DFT results

Calculations on As2 Ba2 Bi1 (Fmmm) with DFT (PBE) yield a calculated E_gap of 0.00 eV.
Calculations on lead bismuth oxyiodide (PbBiO2I) (Cmcm) with DFT (PBE) yield a calculated E_gap of 1.98 eV. In experiments on PbBiO2I (I4/mmm), the optical gap is 1.92 eV (powder, diffuse reflectance).
With HSE06 hybrid DFT, we obtain for Cu1 S2 Y1 (P2_1/c) a calculated E_gap of 2.25 eV.
Calculations on Ag1 O2 Rb1 (Cmcm) with r2SCAN meta-GGA yield a calculated E_gap of 1.46 eV.
Calculations on As4 Ca3 In2 (Pnnm) with r2SCAN meta-GGA yield a calculated E_gap of 0.67 eV.
Calculations on Cs1 F4 Ti1 (P4/mmm) with r2SCAN meta-GGA yield a calculated E_gap of 1.02 eV.
With HSE06 hybrid DFT, we obtain for Cl3 Ni1 Tl1 (P6_3/mmc) a calculated E_gap of 3.83 eV.
With HSE06 hybrid DFT, we obtain for sodium aluminum sulfate (NaAl(SO4)2) (C2/m) a calculated E_gap of 7.80 eV.
With HSE06 hybrid DFT, we obtain for Ba1 S5 Sr2 Ti1 (I4/mcm) a calculated E_gap of 2.05 eV.
With HSE06 hybrid DFT, we obtain for copper(I) vanadate (Cu3VO4) (I-42m) a calculated E_gap of 1.81 eV. When Cu3VO4 (I-42m) is measured, the optical gap is 1.17 eV (roughly, at an unstated temperature, by diffuse reflectance, on a powder).
With r2SCAN0, we obtain for Cl6 Lu1 Y1 (Amm2) a calculated E_gap of 6.04 eV.
With HSE06 hybrid DFT, we obtain for Ca1 Cu1 N1 (I4/mmm) (ISPIN = 1) a calculated E_gap of 0.74 eV.
Calculations on Mn1 Ni3 (P6_3/mmc) with r2SCAN meta-GGA yield a calculated E_gap of 0.00 eV. In experiments on Mn1 Ni3 (ordered fcc, Pm-3m), the band gap is 0 eV (metallic, no gap).
Calculations on Dy1 K1 S2 (R-3m) with r2SCAN+rVV10 (remark: 4f levels left out) yield a calculated E_gap of 2.65 eV.
Calculations on ordered Ta0.5Nb0.5B (Amm2) with DFT (PBE) yield a calculated E_gap of 0.00 eV.
With HSE06 hybrid DFT, we obtain for thallium aluminum sulfate (TlAl(SO4)2) (R-3m) a calculated E_gap of 5.73 eV.